Computed values

Task: estimate the r2SCAN+rVV10 result for PtTiS2Se2 (Pm).
Answer: cell length a 5.886 Å, b lattice parameter 3.547 Å and length of lattice vector c 5.922 Å

Q: What does r²SCAN give for Ag3ScIn2 (P4/mmm)?
A: The cell length a is 3.674 Å, the length of lattice vector c is 9.034 Å, the density is 8.143 g cm⁻³, the average nearest-neighbor distance ⟨d_NN⟩ is 2.965 Å and the mean Ag–neighbor distance (8 nearest neighbors) is 2.993 Å.

Task: estimate the r2SCAN+D3(BJ) result for C on the S site (C(S)) in 1T-VS2 (1 in every 18 substituted).
Answer: cell length a 3.222 Å, length of lattice vector c 5.717 Å, ⟨d⟩ from the doped site to its 3 NNs 1.903 Å and ΔV/V (per-atom volumes) -1.292 %

Q: What does r²SCAN give for C on the N site (C(N)) (site 2 of 4) in Al3Sc5N8 (P2/m) (1 in every 16 substituted)?
A: The cell length a is 6.147 Å, the b lattice parameter is 3.085 Å, the length of lattice vector c is 8.723 Å, the ⟨d⟩ from the doped site to its 6 NNs is 2.206 Å and the ΔV/V (per-atom volumes) is 0.836 %.

Q: What does r²SCAN give for Ga3InN2As2 (R3m)?
A: The cell length a is 3.650 Å and the length of lattice vector c is 37.13 Å.

Task: estimate the r²SCAN result for Al on the Cu site (Al(Cu)) in CuPt7 (Fm-3m) (1 in every 4 substituted).
Answer: cell length a 7.812 Å, ⟨d⟩ from the doped site to its 12 NNs 2.756 Å and ΔV/V (per-atom volumes) 0.256 %

Q: What does r²SCAN give for W substituting for Ti in TiCoNiGa (F-43m) (1 in 8)?
A: The cell length a is 5.852 Å, the ⟨d⟩ from the doped site to its 8 NNs is 2.521 Å and the ΔV/V (per-atom volumes) is 0.375 %.

Task: estimate the HSE06 result for Sn3GeO8 (Cm).
Answer: cell length a 14.55 Å, b lattice parameter 3.107 Å and length of lattice vector c 10.34 Å

Measurements on SnYb3O (Pm-3m) find a = 4.837 Å (diffraction).
Q: What does r²SCAN give for antiperovskite SnYb3O (Pm-3m) (remark: doubtful)?
A: The cell length a is 4.758 Å.

Q: What does r²SCAN give for Sb on the Te site (Sb(Te)) (next to 4 Hg) in ZnHgTe2 (P3m1) (1 in every 16 substituted)?
A: The cell length a is 4.447 Å, the length of lattice vector c is 14.86 Å, the ⟨d⟩ from the doped site to its 4 NNs is 2.710 Å and the ΔV/V (per-atom volumes) is -0.567 %.

Task: estimate the r²SCAN result for K substituting for Sr in Sr2Ca3LaTe6 (C2/m) (1 in 6).
Answer: cell length a 20.08 Å, b lattice parameter 4.592 Å, length of lattice vector c 9.240 Å, ⟨d⟩ from the doped site to its 6 NNs 3.392 Å and ΔV/V (per-atom volumes) 0.878 %

As measured, Ga6PdCe (P4/mmm) has a = 4.35, c = 7.922 Å (single crystal, single-crystal X-ray diffraction).
Q: What does PBEsol give for Ga6PdCe (P4/mmm)?
A: The cell length a is 4.317 Å.

Task: estimate the r²SCAN result for Sn on the Al site (Sn(Al)) (next to 1 As and 3 P) in Al3Ga3P5As (P2) (1 in every 6 substituted).
Answer: cell length a 5.569 Å, b lattice parameter 5.548 Å, length of lattice vector c 8.723 Å, ⟨d⟩ from the doped site to its 4 NNs 2.563 Å and ΔV/V (per-atom volumes) 2.235 %

Q: What does HSE06 give for Zn on the Mg site (Zn(Mg)) in orthorhombic MgGeN2 (Pna2_1) (1 in every 8 substituted)?
A: The cell length a is 5.488 Å, the b lattice parameter is 6.576 Å, the length of lattice vector c is 5.167 Å, the ⟨d⟩ from the doped site to its 4 NNs is 2.066 Å and the ΔV/V (per-atom volumes) is -0.360 %.

Task: estimate the r2SCAN+D3(BJ) result for Se substituting for Te (next to 3 Ta) in Hf2TaS4Te2 (P3m1) (1 in 8).
Answer: cell length a 3.633 Å, length of lattice vector c 18.66 Å, ⟨d⟩ from the doped site to its 3 NNs 2.608 Å and ΔV/V (per-atom volumes) -0.690 %

Q: What does r²SCAN give for In on the Ta site (In(Ta)) in alpha-Ta2C (P-3m1) (1 in every 18 substituted)?
A: The cell length a is 3.118 Å, the length of lattice vector c is 4.964 Å, the ⟨d⟩ from the doped site to its 3 NNs is 2.430 Å and the ΔV/V (per-atom volumes) is 0.962 %.

Task: estimate the r²SCAN result for Zr substituting for Sn in Cd2SnO4 (Pbam) (1 in 4).
Answer: cell length a 5.578 Å, b lattice parameter 9.984 Å, length of lattice vector c 3.211 Å, ⟨d⟩ from the doped site to its 6 NNs 2.116 Å and ΔV/V (per-atom volumes) 0.683 %

Task: estimate the PBEsol result for CoPdAg2F6 (P-1).
Answer: cell length a 4.911 Å, b lattice parameter 5.326 Å, length of lattice vector c 5.629 Å, density 6.389 g cm⁻³, average nearest-neighbor distance ⟨d_NN⟩ 2.033 Å and shortest nearest-neighbor distance 1.915 Å

Task: estimate the r²SCAN result for Pd on the Si site (Pd(Si)) in YSi2 (P6/mmm) (1 in every 16 substituted).
Answer: cell length a 4.070 Å, length of lattice vector c 3.987 Å and ⟨d⟩ from the doped site to its 3 NNs 2.344 Å

Task: estimate the r2SCAN+D3(BJ) result for FeRhSe2 (P-4m2).
Answer: cell length a 3.795 Å, length of lattice vector c 5.307 Å, density 6.881 g cm⁻³, average nearest-neighbor distance ⟨d_NN⟩ 2.358 Å and average spacing between neighboring layers 5.307 Å

In the lab, La2Pd2O5 (P42/m) shows a = 6.686, c = 5.616 Å (powder) and a density of 7.555 g/cm³ (powder, X-ray).
Task: estimate the HSE06 result for La2Pd2O5 (P42/m).
Answer: cell length a 6.696 Å, length of lattice vector c 5.605 Å, density 7.543 g cm⁻³, average nearest-neighbor distance ⟨d_NN⟩ 2.134 Å and shortest nearest-neighbor distance 2.019 Å

Task: estimate the r²SCAN result for Ag on the Zr site (Ag(Zr)) in t-ZrO2 (Ag doping level: 6.25%).
Answer: cell length a 3.613 Å, length of lattice vector c 5.241 Å, ⟨d⟩ from the doped site to its 4 NNs 2.079 Å and ΔV/V (per-atom volumes) 0.837 %

Q: What does r²SCAN give for P on the N site (P(N)) (site 4 of 5) in Hf8CN5 (P1) (1 in every 10 substituted)?
A: The cell length a is 4.595 Å, the b lattice parameter is 5.642 Å, the length of lattice vector c is 8.603 Å, the ⟨d⟩ from the doped site to its 6 NNs is 2.447 Å and the ΔV/V (per-atom volumes) is 3.827 %.

Q: What does r2SCAN+D3(BJ) give for Zn on the Ni site (Zn(Ni)) in O1-NiO2 (P-3m1) (Zn doping level: 16.7%)?
A: The cell length a is 2.807 Å, the ⟨d⟩ from the doped site to its 6 NNs is 1.956 Å and the ΔV/V (per-atom volumes) is 1.365 %.